Computed values

At the PET-OMAD-S (machine-learned potential) level, Bi2SnSr (I4/mmm) (-1.6% uniaxial strain along [110]) shows a mean atomic volume of 30 Å³/atom.
According to PBEsol, CHfNTi (Cm) has an electronic density of states near the Fermi level (within about 0.4 eV) of 0.282 states/eV per atom.
At the PBE+D3(BJ) level, Hf3SSe5 (P3m1) (at 2 GPa) shows a frequency of the lowest Γ-point optical mode (negative values denote imaginary frequencies) of 25.88 cm^-1.
According to PBE, a sheet of MoSeTe (+4.8% biaxial strain in its plane) (remark: doubtful) has a CBM depth below vacuum of 4.8 eV.
At the SevenNet-0 (machine-learned potential) level, CNTiW (R3m) (remark: doubtful: it relaxed to a cell whose proportions differ from the given one's by over 8%; without LO-TO splitting) shows a highest-frequency Γ mode without LO–TO splitting of 602 cm^-1.
According to GLLB-SC, GaInO3 (R-3) (+2.4% biaxial strain in the (0001) plane, other dimensions held) has a theoretical smallest valence-to-conduction band gap at the same k-point of 3.375 eV. In the lab, unstrained GaInO3 (β-Ga2O3 type, C2/m) shows a band gap of 3.3 eV (approximate).
According to r2SCAN, Ba2CrFO3 (P4/nmm) has a net magnetization of 0.4 Bohr magnetons per atom.
At the PBE+rVV10L level, CHf2MoN2 (P3m1) (-1.5% biaxial strain in the (0001) plane) shows an electronic density of states near the Fermi level (within about 0.2 eV) of 0.342 states/eV per atom, an E_strain of 7.365 meV/atom and a direction-averaged in-plane stress σip (positive for tension) of -6.929 GPa.
According to GFN1-xTB (tight binding), graphite (C) (P63/mmc) (+2% biaxial strain in the (0001) plane) has a mean atomic volume of 9 Å³/atom. In the lab, unstrained C (P63/mmc) shows a volume of 8.82 Å³/atom (diffraction).
At the GFN1-xTB (tight binding) level, InGa2AlP4 (Pm) shows a mean atomic volume of 23 Å³/atom.
At the LDA level, mercury(II) bromide (P4_2/nmc) (-3% biaxial strain in the (001) plane, other dimensions held) shows an E_strain of 9.185 meV/atom and a direction-averaged in-plane stress σip (positive for tension) of -1.714 GPa.
According to PBE, a sheet of titanium(IV) selenide (-2% biaxial strain in its plane) has an electronic density of states near the Fermi level (within about 0.2 eV) of 0.318 states/eV per atom, an E_strain of 7.371 meV/atom and a mean normal membrane stress (tension positive) of -1.471 N/m.
According to TPSS, Al2MoTi (Pmmm) has a mean atomic volume of 15 Å³/atom.
According to PBE, Ge3Si (P-6m2) has a C33 of 155.9 GPa and a C44 of 42.80 GPa.
According to PBE, HfO8W3 (C2/m) has a theoretical band gap of 0.0 eV.
According to PBEsol, MgPbSn (Fmmm) has a theoretical band gap of 0.0 eV.
At the PBEsol level, Ge2Sb2Se2Te3 (Cm) (+1.5% uniaxial strain along [100], other dimensions held) shows an E_strain of 1.225 meV/atom and a tension-positive uniaxial stress of 0.951 GPa.
At the PET-OMat-S (machine-learned potential) level, Cd3HgSTe3 (Pmm2) shows an isotropic shear modulus μ (Hill approximation) of 13.69 GPa and an E_Hill of 36.57 GPa.
At the PBE level, Ca4OSb2 (I4/mmm) (on the lattice of Ca4As2O) (remark: doubtful) shows an εs of 19.
At the HSE06@PBE level, BiCa2NbO6 (Amm2) shows a theoretical smallest valence-to-conduction band gap at the same k-point of 4.548 eV.
At the PBEsol level, AsP5Ta6 (P-62m) (+2% uniaxial strain along [0001]) shows a mean atomic volume of 16 Å³/atom.
At the WC level, ordered Sc0.6Ga0.4N (C2/m) shows an electron band mass of 0.47 m0.
According to PBE, ordered CdS0.75Se0.25 (P3m1) (-0.5% biaxial strain in the (0001) plane) (remark: doubtful) has an orientationally averaged electronic relative permittivity εr,∞ of 6.605 and a n∞ (orientational average) of 2.570. Experiment gives CdS0.75Se0.25 (alloy, P63mc) a refractive index of 2.32 (film, transmission).
According to GW (G₀W₀@LDA), tetragonal perovskite barium titanium oxide (-1.5% uniaxial strain along [001]) has a theoretical band gap of 3.4 eV. Experiment gives unstrained BaTiO3 (P4mm) a band gap of 3.3 eV.